Computed values

[DFT-PBE] AlAgK2Cl6 (space group Fm-3m), (001) plane strained biaxially by +1.6%, remaining dimensions unchanged: calculated bandgap energy = 2.1 eV
[DFT-r2SCAN] Cu2InAl3 (space group Fmm2): calculated bandgap energy = 0.0 eV
[DFT-PBEsol] SnTiSr2O6 (space group P4/mmm), in the Ba2TiSnO6 lattice: calculated bandgap energy = 1.8 eV
[DFT-PBE] V3Si (space group Pm-3n), in the Cr3Si lattice: calculated bandgap energy = 0.0 eV; vs expt.: unstrained V3Si (Pm-3n): band gap = 0 eV (a metal, no gap)
[DFT-PBE] Hf3TiSe8 (space group C2/m), on the lattice of Hf3ZrSe8: calculated bandgap energy = 0.0 eV
[DFT-PBEsol] defect chalcopyrite Ga2ZnS4, uniaxial strain ε = +1% along [100]: calculated bandgap energy = 2.3 eV
[DFT-PBE] Ti2NbRu4Al (space group R-3m), +0.8% biaxial strain in the (11-20) plane: calculated bandgap energy = 0.0 eV
[DFT-PBE] NbTaNa2O6 (space group P4/m): calculated bandgap energy = 2.0 eV